Simulation summary

At the r2SCAN meta-GGA level, Hf8CoRhZn2 (space group I4/mmm) shows an atomic volume of 18.9 Å^3/atom.
According to HSE06 hybrid DFT, BaLa2Ag3 (space group P4/mmm) has an atomic volume of 30.3 Å^3/atom.
According to DFT-LDA, AgNCO (space group Cmcm) ((010)-plane biaxial strain: -0.8%) (remark: doubtful: it relaxed to a cell whose proportions differ from the given one's by over 8%) has an atomic volume of 14.0 Å^3/atom.
According to MS-PBEl, CdAlPS (space group R3m) has an atomic volume of 22.9 Å^3/atom.
At the DFT (PBEsol) level, NaAuBaTeSe (space group P2) (-0.8% axial strain in the [010] direction) shows an atomic volume of 31.7 Å^3/atom.
According to SOGGA, AlRh6Si4 (space group P-6m2) has an atomic volume of 13.6 Å^3/atom.
According to mBEEF, wurtzite CdS (space group P6_3mc) (under 1.5 GPa pressure) has an atomic volume of 25.2 Å^3/atom. In experiments on CdS (P63mc) at ambient pressure, the volume is 25.12 Å³/atom (diffraction).
According to rigid-ion Morse (force field), SnSi3O8 (space group Cmmm) has an atomic volume of 9.2 Å^3/atom.
According to r2SCAN meta-GGA, AlIn3Sb4 (space group P-43m) has an atomic volume of 33.6 Å^3/atom.
According to DFT (PBEsol), Ga2InN2Sb (space group Cm) has an atomic volume of 17.0 Å^3/atom.
According to r²SCAN+SOC, In2B2AsBi3 (space group C2) has an atomic volume of 26.1 Å^3/atom.
At the MACE-MPA-0 (machine-learned potential) level, SnPtO4 (space group Cmmm) shows an atomic volume of 12.0 Å^3/atom.
At the MACE-MPA-0 (machine-learned potential) level, CaHfO3 (space group R-3) shows an atomic volume of 13.8 Å^3/atom.
According to DFT-LDA, CdPt (space group P4/mmm) has an atomic volume of 16.1 Å^3/atom.
At the HSE06 hybrid DFT level, Sn7Ge (space group Cm) (under 6 GPa pressure) shows an atomic volume of 30.3 Å^3/atom.
According to r2SCAN meta-GGA, MgMoPd6 (space group P4/mmm) has an atomic volume of 15.0 Å^3/atom.
At the GFN1-xTB (tight binding) level, Ga3AlNAs3 (space group Pmm2) shows an atomic volume of 20.2 Å^3/atom.
According to PET-OMat-S (machine-learned potential), Ca3Al2Se6 (space group R3) has an atomic volume of 29.5 Å^3/atom.
According to SOGGA, BaAu2Ga2 (space group I4/mmm) has an atomic volume of 22.1 Å^3/atom.
According to r²SCAN+D3(BJ)-ATM, Ag3PS4 (space group Pmn2_1) has an atomic volume of 21.0 Å^3/atom. As measured, it has a volume of 21.32 Å³/atom (diffraction).
At the vdW-DF3-opt1 level, chalcopyrite MgSiP2 shows an atomic volume of 20.9 Å^3/atom. In experiments on it, the volume is 20.65 Å³/atom (diffraction).
At the r2SCAN meta-GGA level, Al2Se3 (space group Cc) ((001)-plane biaxial strain: +1%) shows an atomic volume of 25.8 Å^3/atom. As measured, unstrained Al2Se3 (Cc) has a volume of 24.63 Å³/atom (diffraction).
According to r2SCAN meta-GGA, InGaAl4N3P3 (space group Cm) (-1.5% axial strain in the [100] direction) has an atomic volume of 15.7 Å^3/atom.
According to HSE12, HgIn4Sb4S (space group R3m) has an atomic volume of 33.2 Å^3/atom.
At the MACE-MPA-0 (machine-learned potential) level, Cu2GaAlS2Se2 (space group C2) shows an atomic volume of 20.7 Å^3/atom.
At the HSE06 hybrid DFT level, LaIr5Al2 (space group I4/mmm) shows an atomic volume of 15.4 Å^3/atom.
According to PET-OMat-S (machine-learned potential), KAgC2 (space group P4/mmm) ((110)-plane biaxial strain: -0.75%) has an atomic volume of 24.8 Å^3/atom.
At the MACE-MPA-0 (machine-learned potential) level, Pd2Cu (space group I4/mmm) shows an atomic volume of 14.4 Å^3/atom.
According to DFT-LDA, zinc-blende CdTe (space group F-43m) has an atomic volume of 33.1 Å^3/atom. In experiments on CdTe (F-43m), the volume is 34.01 Å³/atom (diffraction).
According to SevenNet-0 (machine-learned potential), MnS (space group I-4m2) (remark: doubtful) has an atomic volume of 22.6 Å^3/atom. Experiment gives MnS (F-43m) a volume of 21.95 Å³/atom (diffraction).
At the r²SCAN+rVV10+SOC level, Cs4Au2SbP (space group Amm2) shows an atomic volume of 37.2 Å^3/atom.
According to vdW-DF2, Ta3S2 (space group I4/mmm) has an atomic volume of 19.7 Å^3/atom. In experiments on Ta3S2 (Aem2), the volume is 18.05 Å³/atom (diffraction).